We ran GGA-PBEsol on Mg<sub>6</sub>Cd<sub>2</sub>S<sub>7</sub>Se in Cm and found that its computed smallest direct gap is 2.231 eV. When strontium barium zirconium oxide (SrBaZr<sub>2</sub>O<sub>6</sub>) in P4/mmm is calculated with HSE06@PBE, the computed smallest direct gap is 5.124 eV. When tungsten molybdenum telluride (WMoTe<sub>4</sub>) in Cm (uniaxially strained by +1.6% along [010]) is calculated with HSE06@PBE, the computed smallest direct gap is 1.491 eV. When KLaTiO4 in P4/nmm is calculated with HSE06 hybrid DFT, the computed smallest direct gap is 4.222 eV. Experiment gives it a band gap of 4.09 eV (powder). We ran PBE0@PBE on α-Si<sub>3</sub>N<sub>4</sub> in P31c (strained +5.4% in shear between [0001] and [1-100]) and found that its computed smallest direct gap is 6.711 eV. As measured, unstrained Si3N4 (P31c) has an optical gap of 5.6 eV (powder, diffuse reflectance edge). When LiAg<sub>2</sub>Cl<sub>2</sub>Br in P3m1 ((0001) in-plane biaxial strain of +1.5%) is calculated with revPBE, the computed smallest direct gap is 1.957 eV. When hafnium platinum selenide (HfPtSe<sub>4</sub>) in P2/m is calculated with rVV10 (remark: doubtful: the gap is so narrow that the bands may be crossed or inverted), the computed smallest direct gap is 0.489 eV. We ran GW (G0W0@PBE) on fluorite CdF<sub>2</sub> and found that its computed smallest direct gap is 6.356 eV. Experimentally, CdF2 (Fm-3m) has a smallest direct gap of 8.4 eV. When shandite SnInCo<sub>3</sub>S<sub>2</sub> (+3% biaxial strain parallel to (11-20), zero out-of-plane strain) is calculated with GGA-PBE, the computed smallest direct gap is 0.353 eV. We ran r2SCAN meta-GGA on barium lead zirconium oxide (BaPbZr<sub>2</sub>O<sub>6</sub>) in I4mm ((001) in-plane biaxial strain of -0.8%) and found that its computed smallest direct gap is 4.023 eV. When SnGe2Si3N8 in Pm (+2.4% biaxial strain in the (001) plane, other dimensions held) is calculated with HSE06@PBE, the computed smallest direct gap is 3.767 eV. We ran GGA-PBEsol on a nanosheet of tungsten molybdenum oxide (WMoO<sub>6</sub>) and found that its computed smallest direct gap is 2.170 eV.